| Formula | Symmetry | Case | experiment | Theory | Result |
|---|---|---|---|---|---|
| tetragonal PtLaBa2 | P4/nmm | - | - | r2SCAN+rVV10, with independent particles | thin-film extinction coefficient (k) at λ = 248 nm 1.63; n_film(248 nm) 1.14 |
| cubic Ru2LiSi | Fm-3m | - | - | DFT-r2SCAN | modulus of elasticity in shear 103 GPa; modulus of elasticity 268 GPa |
| rhombohedral InCrB2O6 | R-3 | - | - | DFT-r2SCAN | mean atomic volume 9.5 Å³/atom |
| tetragonal Ga2GeSe | I-42d | temperature: 300 | - | Boltzmann equation in the hybrid HSE06 | direction-averaged lattice thermal conductivity κ_lat at 300 K from the HSE06 phonon BTE 9.02 W/m-K; HSE06-BTE phonon thermal conductivity at 300 K, minimised over all directions 8.86 W/m-K; ratio of maximum to minimum directional lattice thermal conductivity at 300 K from the Boltzmann transport equation with HSE06 1.03; average phonon linewidth-to-frequency ratio at 300 K from the Boltzmann transport equation with HSE06 1.30 %; proportion of lattice thermal conductivity due to interband phonon tunnelling at 300 K (Boltzmann transport, HSE06) 2.00 % |
| delafossite copper scandium oxide | R-3m | - | - | an optimally tuned hybrid (PBE-based, with a spin-orbit correction) | min. direct gap minus Eg (optimally tuned hybrid DFT) 0.05 eV |
| orthorhombic YPS | Pnma | - | - | the Bethe-Salpeter equation for an X-ray absorption spectrum (on r2SCAN's bands) | Bethe–Salpeter P 1s photoabsorption cross section at the lowest-energy peak 0.34 Mb |
| tetragonal Ti5GeSb2 | I4/mcm | - | - | DFT-r2SCAN | modulus of elasticity in shear 71 GPa; modulus of elasticity 180 GPa |
| manganochromite (manganese chromite) | - | - | bulk modulus = 199.2 GPa (powder, synchrotron XRD in diamond-anvil cell to 9 GPa) | r2SCAN+U | bulk modulus K 187 GPa |
| tetragonal Sn2ZnMgSr | P4/nmm | (101) slab | - | DFT-r2SCAN | specific surface energy 0.65 J/m^2 |
| MgB2O4 | C2/c | - | - | r2SCAN+rVV10 | mean atomic volume 7.7 Å³/atom |
| Cu2HgSiS4 | I-42m | - | - | r2SCAN+rVV10 | modulus of elasticity in shear 30 GPa; modulus of elasticity 80 GPa |
| orthorhombic CCl2F2 (R-12) | Fdd2 | (101) slab | - | r2SCAN+rVV10 | specific surface energy 0.09 J/m^2 |
| tetragonal BiIn2P | I-42d | - | - | DFT-HSE06 | E_f -0.16 eV/atom |
| ZrNbP | Pnma | - | - | DFT-r2SCAN | modulus of elasticity in shear 107 GPa; modulus of elasticity 267 GPa |
| monoclinic arsenic(III) selenide | P2_1/c | - | - | AMSET (on r2SCAN's bands) | photodiode electron mobility μn 34.4 cm² V⁻¹ s⁻¹; hole mobility in the photodiode 35.3 cm² V⁻¹ s⁻¹ |
| hexagonal Hf2Ge | P6_3/mmc | - | - | r2SCAN+rVV10 | bulk modulus K 136 GPa |
| rhombohedral Bi2PbSe4 | R-3m | - | - | HSE06, with r2SCAN's spin-orbit correction | calculated photodiode band gap 0.27 eV |
| tetragonal Fe3B | I-4 | (001) surface | - | DFT-r2SCAN | electron work function 4.76 eV |
| rhombohedral Hf2PbBaO6 | R3 | temperature: 900, bands: hse06, doping: 19 | - | Boltzmann transport at a constant relaxation time (r2SCAN's bands fitted to HSE06's, with spin-orbit coupling) | CRTA Seebeck coefficient α at 900 K for 10¹⁹ cm⁻³ electron doping -540 uV/K; electron conductivity effective mass at 900 K and a carrier concentration of 10¹⁹ cm⁻³ 0.91 m_0; Nv*K* for 10¹⁹ electrons/cm³ at T = 900 K 3.8; n-type PF_max (900 K, τ = 10 fs) 65.2 μW/(cm K²); (S²σ)_max for electron doping along the highest-PF axis (CRTA, τ = 10 fs, T = 900 K) 69.3 μW/(cm K²); n-type power factor anisotropy at 900 K (best-axis peak over worst-axis value at the same doping) 1.2 |
| tetragonal ZrBaN2 | P4/nmm | - | - | TASK | calculated Eg^dir − Eg (TASK) 0.00 eV |
| arsenopyrite-type RhP2 | P21/c | - | density = 6.119 g/cm³ (x-ray) | DFT-HSE06 | calculated direct band gap 1.18 eV; ρ 6.17 g/cm^3; E_compound − E_competing phases -33 meV per atom |
| orthorhombic InCdAsS | Pca2_1 | - | - | r2SCANh | static k value 11.1 |
| Ba2Cd2Bi3 | C2/m | - | - | r2SCAN+rVV10 | ρ 7.52 g/cm^3; E_compound − E_competing phases -4 meV per atom; E_coh per atom 2.84 eV/atom; N(EF) 0.02 per eV per atom |
| CuHgMn2O6 | C2/m | - | - | r2SCAN+U | modulus of elasticity in shear 37 GPa; modulus of elasticity 97 GPa |